First-principles data

Crystal & Space group & System & Theory & Result & measured \\
\hline
In$_{2}$AlP$_{2}$As & P3m1, No. 156 & - & PET-OMat-S (machine-learned potential) & bulk modulus B 60 GPa & - \\
Mn$_{3}$FeSi$_{4}$ & R3, No. 146 & - & GGA-PBE & cell parameter a 6.370 Å; cell length c 7.766 Å; mass density 6.079 g/cc; mean distance to the closest neighbouring atom 2.276 Å & - \\
CsGaS2-mC16 & C2/c & - & GGA-PBE & atomic volume 33.1 Å³/atom & volume = 30.83 Å³/atom (diffraction) \\
ordered Sn$_{0.5}$Ge$_{0.5}$S & - & atomically thin sheet & GGA-PBE & mean distance to the closest neighbouring atom 2.487 Å; vertical height h between the lowest and highest atoms 2.718 Å; cell parameter a 3.858 Å; lattice parameter b 4.417 Å; average distance from the S site to the atoms in its nearest-neighbour shell 2.739 Å & - \\
Cd$_{3}$In$_{2}$SnO$_{8}$ & Cm, No. 8 & (010)-plane biaxial strain: -0.8% & SevenNet-l3i5+D3(BJ) (machine-learned potential) & atomic volume 14.5 Å³/atom & - \\
ordered Hg$_{0.5}$Zn$_{0.5}$S & P6$_{3}$mc, No. 186 & uniaxially strained by +2.4% along [11$\bar{2}$0], zero transverse strain & r²SCAN & lowest Γ-point phonon frequency excluding acoustic modes (imaginary reported as negative) 24.36 cm-1 & - \\
zinc-blende CdSe & - & - & SevenNet-l3i5 (machine-learned potential) & isotropic shear modulus μ (Hill approximation) 13.75 GPa; Young's modulus (Voigt–Reuss–Hill average) 37.40 GPa; energy relative to wurtzite -6.40 meV/atom & CdSe (F-43m): Young's modulus = 53 GPa (film, on GaSb (211)B substrate, nanoindentation); CdSe (P63mc): shear modulus = 15.3 GPa \\
In4GaAlP6 & Cm & - & r2SCAN+D3(BJ) & calculated band gap E$_{g}$ 1.50 eV & - \\
W$_{6}$Ag & Fmmm, No. 69 & (100)-plane biaxial strain: -0.8% & EAM (force field) & E$_{strained}$ − E$_{unstrained}$ 2.895 meV/atom; mean in-plane stress (negative in compression) -3.586 GPa & - \\
ordered Ga$_{0.5}$Al$_{1.5}$O$_{3}$ & Cm, No. 8 & - & PET-MAD-S 1.6 (machine-learned potential) & atomic volume 9.6 Å³/atom & - \\
WReSe$_{4}$ & P$\bar{6}$m2, No. 187 & - & SCAN & electronic DOS in a window of about ±0.2 eV centered on the Fermi energy 0.382 states/eV per atom; near-E$_{F}$ spin polarization 73.48 %; largest atomic spin magnetic moment 0.786 Bohr magnetons & - \\
SnPtSe4 & P-3m1 & on the lattice of SnPtS4 & PBE+D3(BJ) & C33 84.40 GPa; C44 28.04 GPa; Poisson's ratio ν$_{H}$ in the Hill approximation 0.345 & - \\
GeSe & - & atomically thin sheet & DFT-LDA & ionisation energy 5.01 eV & - \\
willemite-II Si$_{3}$N$_{4}$ & - & - & GGA-PBE & atomic volume 9.8 Å³/atom & Si3N4 (P63/m): volume = 10.42 Å³/atom (diffraction) \\
TaW$_{2}$CN$_{2}$ & Amm2, No. 38 & - & DFT-LDA & electronic DOS in a window of about ±0.2 eV centered on the Fermi energy 0.330 states/eV per atom & - \\
CdZn$_{4}$SSe$_{4}$ & Imm2, No. 44 & - & PET-OMat-S (machine-learned potential) & formation energy from the elements -0.70 eV/atom & - \\